NbCo2Al (space group P4/mmm) by r²SCAN (remark: without LO-TO splitting) => highest phonon wavenumber at q = 0 (without LO–TO splitting) 359 cm^-1
cubic perovskite RbZnF3 (space group Pm-3m), +1% biaxial strain in the (111) plane by GGA-PBE (remark: without LO-TO splitting) => highest phonon wavenumber at q = 0 (without LO–TO splitting) 321 cm^-1
AlGaCu2O4 (space group P-3m1, no. 164) by GGA-PBEsol (remark: without LO-TO splitting) => highest phonon wavenumber at q = 0 (without LO–TO splitting) 775 cm^-1
GeSi7 (space group Pm) by GFN1-xTB (tight binding) (remark: without LO-TO splitting) => highest phonon wavenumber at q = 0 (without LO–TO splitting) 443 cm^-1
Al5In3P2Bi2Sb4 (space group Cm, no. 8) by PET-OMat-S (machine-learned potential) (remark: without LO-TO splitting) => highest phonon wavenumber at q = 0 (without LO–TO splitting) 334 cm^-1
Zn2PI (space group P3m1, no. 156) by GGA-PBEsol (remark: without LO-TO splitting) => highest phonon wavenumber at q = 0 (without LO–TO splitting) 352 cm^-1
CaF2-type CoSi2, uniaxial [111] strain of -1.2% by GGA-PBEsol (remark: without LO-TO splitting) => highest phonon wavenumber at q = 0 (without LO–TO splitting) 354 cm^-1
hexagonal MoTe2, uniaxial [11-20] strain of +2% by rev-vdW-DF2 (remark: without LO-TO splitting) => highest phonon wavenumber at q = 0 (without LO–TO splitting) 283 cm^-1 [experiment: unstrained MoTe2 (P63/mmc): highest zone-centre phonon 290 cm⁻¹ (micro-Raman)]